Calculated properties

When triclinic GaTlCl3F3 (No. 1) is calculated with r²SCAN, the static permittivity is 14.0.
We ran HSE on cubic ZnRhTi2 (No. 225) and found that its energy of formation is -0.45 eV per atom.
When tetragonal BiLaO2Se (No. 107) is calculated with r²SCAN, the energy of formation is -2.22 eV per atom.
When monoclinic Ta5Ge (No. 10) is calculated with HSE, the calculated band gap is 0.00 eV.
When orthorhombic Rb3FrI4 (No. 65) is calculated with r²SCAN (remark: without LO-TO splitting), the top optical phonon is 81 cm⁻¹.
When TiCu2Co2 (I4/mmm) is calculated with GGA-PBEsol, the net moment is 0.53 μB per atom.
We ran HSE on MgAg2SbS4 (I-42m) and found that its density of states within about 0.2 eV of the Fermi level is 0.335 states/eV per atom.
When Mg2Sc2Cu (I4/mmm) (-0.5% uniaxial strain along [100]) is calculated with HSE03, the density of states within about 0.2 eV of the Fermi level is 0.479 states/eV per atom.
When orthorhombic AlSc3Si2 (No. 71) is calculated with GGA-PBEsol, the energy of formation is -0.74 eV per atom.
When tetragonal NbHf2Ge (No. 123) is calculated with PBEsol+DMFT, the largest lasting moment of a d shell in the paramagnet is 0.150 μB, the largest instantaneous moment of a d shell is 1.719 μB and the mass enhancement of the quasiparticles is 1.052.
We ran r²SCAN on anatase TiO2 (No. 141) (applied [001]–[100] shear of +3%) and found that its energy relative to the unstrained cell is 1.621 meV/atom and its shear stress is 1.523 GPa.
When tetragonal PdMn2Nb3 (No. 123) is calculated with WC, the density of states within about 0.4 eV of the Fermi level is 0.720 states/eV per atom.
We ran r²SCAN on orthorhombic Bi2Mg4AsPO12 (No. 38) and found that its lattice constant a is 5.343 Å, its lattice constant b is 7.854 Å, its lattice constant c is 12.09 Å, its density is 5.324 g/cm³, its mean distance to the nearest neighbour is 1.823 Å and its longest distance from As to its first shell of neighbours is 1.691 Å.
We ran r²SCAN on tetragonal Na2Te (No. 129) and found that its energy of formation is -1.08 eV per atom. Experimentally, Na2Te (cubic, Fm-3m) has a formation enthalpy of -353 kJ/mol (298 K).
When monoclinic WMoO4Cl4 (No. 6) is calculated with r²SCAN+rVV10 (remark: doubtful), the hole mass (harmonic mean over directions) is 1.857 m_e.
We ran GGA-PBEsol on orthorhombic MoW2TiSi8 (No. 65) and found that its density of states within about 0.4 eV of the Fermi level is 0.246 states/eV per atom, its shear modulus (Hill average) is 171.9 GPa, its Young's modulus (Hill average) is 403.6 GPa, its Poisson's ratio (Hill average) is 0.174, its longitudinal speed of sound in a polycrystal is 7.577 km/s and its transverse speed of sound in a polycrystal is 4.761 km/s.
We ran HSE on MgYPt4 (F-43m) and found that its Poisson's ratio (Hill average) is 0.341, its longitudinal speed of sound in a polycrystal is 4.319 km/s, its transverse speed of sound in a polycrystal is 2.121 km/s and its elastic Debye temperature is 271.6 K.
We ran HSE on orthorhombic AlIn3AsSb3 (No. 38) and found that its lowest optical phonon at the zone centre (negative if imaginary) is 38.11 cm⁻¹.
When cubic Mg3NSb (No. 221) is calculated with TM, the volume is 16.2 Å³ per atom.
We ran r²SCAN on tetragonal Cu2ScLa (No. 123) and found that its resistivity times mean free path, ρλ (in the basal plane) is 9.713 10⁻¹⁶ Ω m² and its resistivity times mean free path, ρλ (along c) is 13.38 10⁻¹⁶ Ω m².
We ran HSE on rhombohedral InMg3Ba2 (No. 166) (constrained to the Ba2Mg3Al lattice) and found that its lowest optical phonon at the zone centre (negative if imaginary) is 79.78 cm⁻¹.
When Cu2Sb-type MnAlGe (P4/nmm) is calculated with TM, the density of states within about 0.2 eV of the Fermi level is 0.339 states/eV per atom, the spin polarisation near the Fermi level is 22.11 % and the largest spin moment on one atom is 2.157 μB. Measurements on it find an ordered moment of 1.4 μB (powder, for Mn, neutron diffraction).
We ran TM on orthorhombic MoTi3CN3 (No. 25) and found that its density of states within about 0.2 eV of the Fermi level is 0.429 states/eV per atom.
We ran GGA-PBEsol on trigonal Nb3Ta2CN4 (No. 156) and found that its calculated band gap is 0.00 eV.